First-principles data

Measurements on MgTiO3 (R-3) find a volume of 10.26 Å³/atom (diffraction). With rigid-ion Morse (force field), we obtain for ilmenite-type MgTiO3 an atomic volume of 11 Å³ per atom.

With AM05, we obtain for the (11-20) surface plane of ordered Cd0.5Zn0.5Se (R3m) (d_slab = 4.1 Å) (remark: doubtful: it includes the strain energy of another functional's geometry) a surface formation energy of 0.3 J/m2.

Calculations on BaSrCa8 (P4/m) with DFT-PBEsol yield an incompressibility of 16 GPa.

Calculations on the (001) surface of ZrS2 (P21/c) (15.6 Å film) with DFT-PBEsol yield an average distance from each atom to its closest neighbor of 2.488 angstrom, a film thickness (nucleus to nucleus) of 14.80 angstrom and a shortest interatomic distance of 2.351 angstrom.

With DFT-HSE06, we obtain for a neutral W-on-Se antisite (W(Se)) in a sheet of Se2 W1 (36-atom supercell) (remark: doubtful) an ionization potential (IP) of 4.8 eV.

Calculations on a neutral N vacancy in ZrN (P63/mmc) (under +1.5% of biaxial strain in the (0001) plane, 36-atom cell) with rSCAN yield a DOS near EF (about ±0.4 eV) of 0.265 states/eV per atom.

With DFT-PBE, we obtain for an Al-for-Si substitution (Al(Si)) (6-fold site) in spinel Si3N4 (substituted fraction x = 1/12) (remark: doubtful: the moment doesn't fit the electron count, so bands are partly filled on this k-mesh) a net spin magnetic moment per cell of 0.507 μ_B and a largest on-site spin moment of 0.033 μ_B.

In the lab, bulk O2 Si1 (P42/mnm) shows an optical gap of 8.75 eV (single crystal, 290 K, optical absorption threshold). Calculations on the (1 0 0) surface plane of O2 Si1 (P2_1) (d_slab = 4.4 Å) with HSE06@PBE yield a computed minimum direct band gap of 7.409 eV.

With DFT (LDA), we obtain for Ga6 N5 P1 (Cm) a computed HOMO-LUMO gap of 0.000 eV.

Calculations on the (1 0 0) surface plane of Al3 As2 Ga2 P3 (Imm2) (d_slab = 5.9 Å) with DFT (LDA) yield a computed minimum direct band gap of 0.632 eV.

Calculations on F substituting for B in Ti2ReB2 (P4/mbm) (12.5% F) with DFT-PBEsol yield a DOS near EF (about ±0.4 eV) of 0.374 states/eV per atom.

With DFT-PBEsol, we obtain for ordered GaP0.4As0.6 (R3m) a unit-cell edge length a of 3.940 angstrom and a unit-cell edge length c of 48.21 angstrom.

With SevenNet-l3i5 (machine-learned potential), we obtain for the (0 1 0) surface plane of Bi1 K2 Sb1 Te4 (C2/m) (d_slab = 4.5 Å) a surface formation energy of 0.1 J/m2.

Calculations on the (1 0 0) surface plane of ThCr2Si2-type BaNi2As2 (d_slab = 8.2 Å) with DFT-PBE yield an E_vac − EF of 3.5 eV.

Calculations on Hf1 Pt1 Si1 (Pnma) with DFT (LDA) (remark: doubtful: it includes the strain energy of another functional's geometry) yield a ΔHf of -1.2 eV/atom.

With rSCAN, we obtain for Hf2 Nb1 O8 Ti1 (Pmmm) a largest on-site spin moment of 0.424 μ_B.